Calculated properties

formula, symmetry, case, method, remark, calculated band gap Eg [eV], experiment
Li2ZnSi2O6, P2, -, RPBE, doubtful, 4.20, -
3R-molybdenum diselenide, -, "ultrathin sheet, thickness of 3 layers", HSE06@PBE, -, 1.38, "MoSe2 (3-layer polytype, R3m): optical gap = 1.51 eV (nanostructure, 2 layers, photoluminescence)"
rhombohedral Mo3CP2, R32, "(10-10) slab, slab thickness = 7.8 Å", DFT (r2SCAN), -, 0.00, -
antifluorite sodium telluride, -, "(110) slab, slab thickness = 15.5 Å", DFT-PBE, -, 2.03, -
trigonal SnSi3, P-3m1, -, DFT (LDA), -, 0.00, -
TiVO4, I-4m2, "(100) surface, 7.5 Å film", DFT (r2SCAN), doubtful: so small a gap may close between the k-points, 0.02, -
GaN, -, "(10-10) film, about 8 Å thick, with B for the outermost Ga", PBE0@PBE, -, 4.03, -
monoclinic HfWO4, P21, "(001) slab, slab thickness = 10.3 Å", hybrid DFT (HSE06), -, 0.20, -